Simulation summary

As measured, ZnTe (cubic, F-43m) has a band gap of 2.25 eV (300 K). When ZnTe (P63mc) is calculated with PBE, the calculated largest energy gap near the Fermi level is 1.363 eV and the calculated HOMO-LUMO energy gap ΔEHL is 1.363 eV.

We ran PBE0 on zinc-blende SnC (F-43m) and found that its calculated largest energy gap near the Fermi level is 2.491 eV and its calculated HOMO-LUMO energy gap ΔEHL is 2.491 eV.

In the lab, undoped SiO2 (P42/mnm) shows an optical gap of 8.75 eV (single crystal, 290 K, optical absorption threshold). When N substituting for O in stishovite (SiO2) (P42/mnm) (under -3.6% of biaxial strain in the (001) plane, 1 in 16) is calculated with PBE+rVV10L, the calculated largest energy gap near the Fermi level is 4.543 eV and the calculated HOMO-LUMO energy gap ΔEHL is 0.692 eV.

We ran LDA on monoclinic InGa₂Al₃N₆ (Pm) and found that its calculated largest energy gap near the Fermi level is 2.060 eV and its calculated HOMO-LUMO energy gap ΔEHL is 2.060 eV.